crystal & space group & system & functional & computed bandgap [eV] & lab value \\
\hline
BiSbSe3 & R3m & - & r2SCAN & 0.15 & - \\
InN5Sc2Y2 & C2/m & (100) surface, thickness t = 14.4 Å & HSE06 & 0.23 & - \\
ordered Zr0.5Ti0.5S2 & P21/m & (010) surface, thickness t = 5.5 Å & r2SCAN & 0.65 & - \\
WZ AlAs & - & (10-10) surface, thickness t = 10.4 Å & HSE06@PBE & 2.23 & bulk AlAs (zincblende, F-43m): band gap 2.15 eV (300 K, indirect, excitonic gap, photoluminescence) \\
orthorhombic N2SiZn & Pna21 & (010) surface, thickness t = 6.2 Å & LDA & 2.62 & - \\
AuInSn & R-3m & (0001) surface, thickness t = 22.9 Å & PBEsol & 0.00 & - \\
c-Si & - & - & GW (G0W0 from PBE) & 1.06 & band gap 1.1 eV (crystalline) \\
ordered GaTe0.25Se0.75 & P2/m & nanosheet, layer count 1 & HSEsol & 2.39 & - \\
rhombohedral Al4C3 & - & (11-20) surface, thickness t = 6.7 Å & PBE & 1.45 & bulk Al4C3 (R-3m): band gap 2.3 eV (single crystal, optical absorption) \\
W & - & film with its surfaces parallel to the (111) planes, thickness ≈ 7 Å & PW91 & 0.00 & - \\
B4P3Sb & P-43m & - & LDA & 0.85 & - \\
MoSeTe & Cm & sheet, 2 layers & HSE06 & 1.17 & - \\
CdMgO3Zn & P3m1 & - & HSE06@PBE & 2.53 & - \\
GeNi2 & P63/mmc & (10-10) surface, thickness t = 3.4 Å & PBEsol & 0.00 & - \\
Ba2N & R-3m & (10-11) surface, thickness t = 16.8 Å & r²SCAN+D3(BJ) & 0.00 & bulk Ba2N (R-3m): band gap 0 eV (metallic, no gap) \\
Ge3Si2Sn & Imm2 & (010) surface, H-terminated 6.1 Å slab & HSE06@PBE & 1.57 & - \\
Ca4O12SSe3 & Pm & - & HSE06@PBE & 5.33 & - \\
B4N3P & R-3m & sheet, 2 layers & r²SCAN+D3(BJ) & 3.30 & - \\
Cu3Au-type InLa3 & - & (111) surface, thickness t = 14.7 Å & PBEsol & 0.00 & bulk InLa3 (Pm-3m): band gap 0 eV (a metal, no gap) \\
HSi3 & - & nanosheet & LDA & 1.00 & - \\
AsIn5P3Sb & R3m & (11-20) surface, thickness t = 8.7 Å & PBEsol & 1.02 & - \\
C2HfSi & P3m1 & (11-20) surface, thickness t = 8.3 Å & HSE06@PBE & 1.41 & - \\
ilmenite O3SnZn & - & - & PBE & 1.40 & optical gap 3.7 eV (at an unstated temperature, by optical absorption) \\
ordered AlAs0.5Sb0.5 & R3m & (11-20) surface, thickness t = 10.6 Å & HSE06 & 1.15 & - \\
MgZnO2 & Cmmm & - & revTPSS & 1.97 & Mg0.5Zn0.5O (alloy): band gap 4.5 eV (film) \\
AlGaNP & P3m1 & (11-20) surface, thickness t = 5.2 Å & PBEsol & 1.20 & - \\
β-Ga2Se3 & - & - & PBE0@PBE & 2.67 & band gap 1.96 eV (β, 300 K, indirect, electroabsorption) \\
NbSi4Ti & F222 & - & PBE & 0.00 & - \\
MoS2Se2W & Pm & nanosheet, layer count 1 & HSE06@PBE & 2.01 & MoS2Se2W (alloy, P63/mmc): optical gap 1.74 eV (nanostructure, UV-Vis absorbance) \\
rock-salt NbC & Fm-3m & (001) surface, 17.9 Å film & PBE & 0.00 & bulk NbC (Fm-3m): band gap 0 eV (a metal, no gap) \\
PbFCl-type BaClH & - & (100) surface, thickness t = 11.1 Å & HSE06 & 4.45 & - \\
BiSb3Te6 & Cm & nanosheet, 2-layer stack & HSEsol & 0.63 & bulk BiSb3Te6 (alloy, R-3m): band gap 0.17 eV (FTIR absorption edge) \\